{"compound": "(10-12)-oriented Mo3CsCl7 surface", "space_group": "P-31c, trigonal", "method": "r2SCAN+U+rVV10", "surface formation energy [J m-2]": 0.2}
{"compound": "SnNi6Y12", "space_group": "Im-3, cubic", "method": "DFT-r2SCAN", "ρ [g/cm3]": 5.54, "ΔE vs. competing phases [meV/atom]": -7, "atomisation energy per atom [eV per atom]": 4.62, "density of states at the Fermi level [per eV per atom]": 0.86}
{"compound": "Pt2Au3", "space_group": "R-3m", "system": "(0001) surface, slab: large", "method": "DFT-r2SCAN", "meta-GGA (r2SCAN) adsorption energy for *O [eV]": 2.61, "r²SCAN adsorption energy of CO [eV]": -0.50, "r2SCAN adsorption energy of O relative to that of CO [eV]": 3.108}
{"compound": "PdZr2", "space_group": "I4/mcm, tetragonal", "measured": "PdZr2 (I4/mmm): volume = 19.87 Å³/atom (diffraction)", "method": "DFT-r2SCAN", "V/N [Å3/atom]": 20}
{"compound": "MnPt7Sb2", "space_group": "I4/mmm", "method": "DFT-r2SCAN", "remark": "the magnetic order is undecided", "largest atomic magnetic moment [μB]": 4.14, "net magnetization [T]": 0.29, "modulus of the electron spin polarization P(EF) [%]": 11, "energy change from FM to the most stable non-FM ordering [meV per magnetic atom]": -5}
{"compound": "shortite Na2Ca2C3O9", "method": "r2SCAN+rVV10", "net magnetization [μB per atom]": 0.0}
{"compound": "K3Ta(O2)4 (potassium tetraperoxotantalate(V))", "space_group": "I-42m, tetragonal", "method": "G0W0@r2SCAN", "calculated difference between the direct and fundamental G0W0 band gaps without excitonic effects [eV]": 0.16}
{"compound": "Cu2Sb (dicopper antimonide)", "space_group": "P4/nmm, tetragonal", "system": "(001) slab", "method": "DFT-PBEsol", "surface formation energy [J m-2]": 0.6}
{"compound": "CaHI", "space_group": "P4/nmm", "measured": "density = 3.76 g/cm³ (PbFCl type)", "method": "r2SCAN+rVV10", "ρ [g/cm3]": 3.96, "ΔE vs. competing phases [meV/atom]": -31, "atomisation energy per atom [eV per atom]": 3.30}
{"compound": "SnHfO4", "space_group": "P2/c, monoclinic", "method": "derived from HSE06, and from the study of self-trapping (r2SCAN, with the carrier's self-interaction removed), with any spin-orbit correction", "calculated band gap (including any spin-orbit correction) minus the self-trapped electron level depth [eV]": 3.68}
{"compound": "Ba5Ru2O11", "space_group": "C2/c, monoclinic", "method": "DFT-r2SCAN", "ρ [g/cm3]": 6.34, "ΔE vs. competing phases [meV/atom]": -27, "atomisation energy per atom [eV per atom]": 5.27}
{"compound": "BiOSe", "space_group": "I4/mmm, tetragonal", "method": "r2SCAN+rVV10", "heat of formation [eV per atom]": -0.9}
{"compound": "K2NiF4-type calcium orthosilicate", "space_group": "I4/mmm, tetragonal", "method": "DD-r2SCANH", "calculated energy gap [eV]": 7.6}
{"compound": "HfTiC", "space_group": "C2/m", "system": "(100) surface", "method": "DFT-r2SCAN", "work function φ [eV]": 4.6}
{"compound": "SiSeS", "space_group": "P2_1/c, monoclinic", "method": "HISS", "band gap calculated with HISS [eV]": 4.12, "calculated excess of the smallest direct bandgap over the fundamental bandgap at the HISS level [eV]": 0.02}
{"compound": "YCa2Se3", "space_group": "P-3m1, trigonal", "method": "r2SCAN+rVV10", "heat of formation [eV per atom]": -2.2}
{"compound": "Sc2C (discandium carbide)", "space_group": "P-3m1, trigonal", "system": "dilute solid solution of technetium", "method": "DFT-r2SCAN", "solution energy of Tc on the Sc site [eV]": 0.98, "E_sol(Tc_Sc) at the solubility limit [eV]": 1.34, "volume change per Tc atom substituting for Sc [Å^3]": -10.4, "solute–vacancy binding energy of Tc substituting for Sc [eV]": -0.22}
{"compound": "FeCeSi", "space_group": "P4/nmm, tetragonal", "method": "DFT-r2SCAN", "net magnetization [μB per atom]": 0.0}
{"compound": "ZrMg6Y", "space_group": "P4/mmm, tetragonal", "method": "r2SCAN+rVV10", "incompressibility [GPa]": 49}
{"compound": "Ga15Cu32Sc16As", "space_group": "Im-3m, cubic", "method": "DFT-r2SCAN", "incompressibility [GPa]": 119}
{"compound": "wurtzite magnesium selenide", "space_group": "P6_3mc, hexagonal", "system": "neutral V_{Mg} center, in the magnesium-rich limit", "method": "DFT-r2SCAN", "defect formation enthalpy ΔHf [eV]": 5.8}
{"compound": "Zn2MgTe3", "space_group": "Cc, monoclinic", "system": "Bi_{Mg} center", "method": "the study of a defect in HSE06 (with r2SCAN+rVV10's lattice and size correction)", "EC − ED (HSE06) [eV]": 0.93, "EA − E_VBM of the defect (HSE06) [eV]": 2.05, "distance of the deepest charge transition level from the closer band edge, calculated with HSE06 [eV]": 0.93}
{"compound": "Al3Ca3N5", "space_group": "P-1, triclinic", "method": "a fit to the RPA's screening (on r2SCAN's bands)", "range-separation parameter μ [Å⁻¹]": 1.35}
{"compound": "LiZnPS4 (lithium zinc thiophosphate)", "space_group": "I-4, tetragonal", "method": "DFT-r2SCAN", "incompressibility [GPa]": 34}